First-principles data

We ran HSE06 on MgCd6ZnS8 in P-42m (at 4 GPa) and found that its theoretical smallest direct gap is 2.696 eV.
We ran HSE06 on Zn6SSeTe4 in Cm and found that its theoretical smallest direct gap is 2.047 eV.
When orthorhombic perovskite MgTiO3 in Pnma is calculated with HSE06, the theoretical smallest direct gap is 3.957 eV. Measurements on MgTiO3 (geikielite, R-3) find a band gap of 3.7 eV.
We ran mTASK on Mg5TeSe4 in Immm (+2% (100) biaxial strain) and found that its theoretical smallest direct gap is 2.984 eV.
When SrPb2SnTe3S in Pm (-2% [100] uniaxial strain) is calculated with LAK, the theoretical smallest direct gap is 1.161 eV.
We ran HSE06 on ScPb2TaO6 in I4/m (at 6 GPa) and found that its theoretical smallest direct gap is 3.447 eV and its enthalpy relative to the Fm-3m structure is -18.23 meV/atom.
We ran LDA on CdI2-type HfSe2 and found that its theoretical smallest direct gap is 1.343 eV. Experimentally, it has a smallest direct gap of 2.02 eV (1T, reflectivity).
When Rb3TaSe3Te in Cmc21 is calculated with HSE12s, the theoretical smallest direct gap is 2.655 eV.
We ran B3PW91 on Li2SrSnSe4 in I-42m and found that its theoretical smallest direct gap is 3.032 eV.
When Cs2CaZn2S4 in C2/m is calculated with DSH+SOC, the theoretical smallest direct gap is 4.496 eV.
When Bi2SSe2 in C2/m (at 0.5 GPa) is calculated with HSE06+D3(BJ), the theoretical smallest direct gap is 1.538 eV.
When In4Sn3PbTe4 in Pm (using the In4PbGe3Te4 cell parameters) is calculated with HISS, the theoretical smallest direct gap is 0.449 eV.
We ran r2SCANh on ScInO3 in Pmn21 (using the YScO3 cell parameters) and found that its theoretical smallest direct gap is 3.466 eV.
We ran HSE06 on Ti2Pd2GaSb in Ama2 and found that its theoretical smallest direct gap is 0.891 eV.
When Sr2CdZnO2S2 in P3m1 (using the Ba2CdZnO2S2 cell parameters) is calculated with HSE06, the theoretical smallest direct gap is 2.905 eV.
When Cs5AgO2Te in P4/mmm is calculated with evGW0@r2SCAN, the theoretical smallest direct gap is 2.375 eV.
We ran GW (G₀W₀@PBEsol) on Al7Sb5As2 in R3m and found that its theoretical smallest direct gap is 1.255 eV.
We ran WC on V2WO8 in P1 and found that its theoretical smallest direct gap is 1.573 eV.
When GaIn4As2Sb3 in I-4m2 (+1% uniaxial strain along [100]) is calculated with HSE06, the theoretical smallest direct gap is 0.159 eV.
We ran HISS on C10H10Br2N2 in P-1 (at 1 GPa) and found that its theoretical smallest direct gap is 2.442 eV.
When AgBC4As4 in P-43m is calculated with HSE06, the theoretical smallest direct gap is 3.627 eV, the hole mass (harmonic mean over directions) is 2.244 m_e and the median energy of the optical transitions is 5.260 eV.
We ran TM on Ba2SiS4 in Ama2 (using the Sr2SiS4 cell parameters) and found that its theoretical smallest direct gap is 3.072 eV.
We ran r2SCANh on Ba2MgS2Br2 in I4/mmm ((001) in-plane biaxial strain of +3.6%, no out-of-plane cell relaxation) and found that its theoretical smallest direct gap is 3.992 eV.
When InGa7Te3Se5 in P3m1 (+1.5% (0001) biaxial strain) is calculated with GW (G₀W₀@r2SCAN), the theoretical smallest direct gap is 1.090 eV.
We ran GGA-PBEsol on zinc-blende MgSe and found that its theoretical smallest direct gap is 2.523 eV. When it is measured, the band gap is 4.05 eV (zinc blende, 300 K).
When Sn2GeC in I-42d is calculated with r²SCAN (remark: doubtful: the gap is so narrow that the bands may be crossed or inverted), the theoretical smallest direct gap is 0.064 eV.
When LiTePSe in R3m is calculated with HSEsol, the theoretical smallest direct gap is 0.362 eV.
We ran r²SCAN on In3GaPAs3 in P3m1 (+1.5% (0001) biaxial strain) (remark: doubtful: the gap is so narrow that the bands may be crossed or inverted) and found that its theoretical smallest direct gap is 0.125 eV.
We ran HSE06 on CdAl4SbAs3Se in Pm and found that its theoretical smallest direct gap is 1.578 eV and its hole mass (harmonic mean over directions) is 0.303 m_e.
We ran HSE06 on BaMoS4 in I41/a and found that its theoretical smallest direct gap is 1.960 eV.
When C28H22O2S4 in P21/c (at 1 GPa) is calculated with LDA (remark: doubtful: the cell isn't fully relaxed), the theoretical smallest direct gap is 1.211 eV.
When La2Zr2O7 in C2/m (-1.5% biaxial strain in the (001) plane) is calculated with HSE06, the theoretical smallest direct gap is 5.865 eV, the energy relative to the unstrained cell is 4.627 meV/atom and the mean in-plane stress, positive in tension is -2.472 GPa.